First-principles data

With HSE06+D3, we obtain for ScInSeS (space group R3m) a total magnetic moment per atom of 0.0 Bohr magnetons per atom. Calculations on MgTe (space group R-3m) with r2SCAN+rVV10 yield a formation energy of -1.0 eV atom⁻¹. In experiments on MgTe (P63mc), the formation enthalpy is -208 kJ/mol, or -1.08 eV/atom (powder, tabulated experimental enthalpy). With DFT (r2SCAN), we obtain for Ca2IrO4 (space group P-62m) an atomic volume of 12 Å³/atom. In experiments on it, the volume is 11.70 Å³/atom (diffraction). With DFT (r2SCAN), we obtain for the (0001) surface of Ba3Ir2O9 (space group R3m) a γ_surf of 0.4 J/m2. Calculations on Hf3GeO8 (space group P-43m) with DFT (r2SCAN) yield an atomic volume of 11 Å³/atom. Calculations on Bi6Br4O6Te (space group R-3m) with r2SCAN with the gap of HSE06, with independent particles yield an optical constant k of the film at 248 nm of 1.85 and a n_film(248 nm) of 2.47. With HSEsol, we obtain for B2O3 (space group Pbcn) a computed energy band gap of 10.6 eV. Experiment gives B2O3 (amorphous) an optical gap of 7.2 eV (UV absorption edge). With DFT (r2SCAN), we obtain for a L10 GaMn(110) slab a vacuum work function of 4.4 eV. Calculations on a B4Co7Zn(011) slab (space group Amm2) with DFT (r2SCAN) yield a γ_surf of 2.3 J/m2. Calculations on Nb2Se9 (space group P-1) with TASK yield a computed energy band gap of 1.2 eV. Calculations on F4NaNd (space group P3) with hybrid DFT (HSE06) (remark: 4f levels left out) yield a computed energy band gap of 9.7 eV. Calculations on CdHg4O8Sr3 (space group R-3m) with DFT (r2SCAN) yield a formation energy of -1.6 eV atom⁻¹.